First-principles data

r2SCAN+rVV10 run on ordered MnPS₁.₅Se₁.₅ (space group R3, rhombohedral) finished: largest local spin magnetic moment μ_spin = 4.376 Bohr magnetons [lab value: MnPS1.5Se1.5 (alloy, layered rhombohedral, MnPSe3 type, R-3): ordered moment = 4.37 μB (for Mn, 15 K, neutron magnetic PDF)]
GW (G0W0 from PBEsol) run on GeSiC2 (space group P3m1) finished: theoretical Eg = 2.4 eV
DFT-PBEsol run on Cd₃Na₂Se₄ (space group P4̄3m, cubic) finished: lowest zone-center optical phonon frequency (negative if imaginary) = 47.56 cm^-1
PW91 run on Cs2S3 (space group Cmc21), +1.8% shear strain between [010] and [001] finished: effective mass of electrons = 0.68 m0
DFT-PBEsol run on Bi₂Te₃ (bismuth telluride), nanosheet, -1% in-plane biaxial strain (remark: without LO-TO splitting) finished: highest-frequency Γ mode without LO–TO splitting = 151 cm^-1
PBEsol+U run on TiSiO₄ (titanium orthosilicate) (space group F4̄3m, cubic) finished: volume = 21 Å³/atom
GLLB-SC run on wurtzite zinc sulfide, (0001) in-plane biaxial strain of +2%, no out-of-plane cell relaxation finished: theoretical Eg = 3.4 eV [lab value: unstrained ZnS (2H, P63mc): band gap = 3.91 eV (2 K, gap at Gamma)]
DFT-PBE run on Co₆Ta₇ (space group R3̄m, rhombohedral) finished: E_form = -0.3 eV/atom
DFT-r2SCAN run on TiSiC2 (space group P3m1), -1% biaxial strain in the (0001) plane finished: hole effective mass mh* harmonically averaged over directions = 0.671 m0, E(ε) − E(0) = 3.457 meV per atom, mean in-plane normal stress in the tension-positive convention = -4.235 GPa
DFT-PBEsol run on Co3Ag (space group Pmmm), -1.5% biaxial strain in the (001) plane finished: maximum distance from Ag to its first-shell neighbors = 2.740 Å, strain component in the direction normal to (001) = 2.102 %
DFT-PBEsol run on KFeF3 (space group Pm-3m) finished: E_form = -2.2 eV/atom
DFT-PBEsol run on NbHfSr₂O₆ (space group I4/m, tetragonal) finished: volume = 13 Å³/atom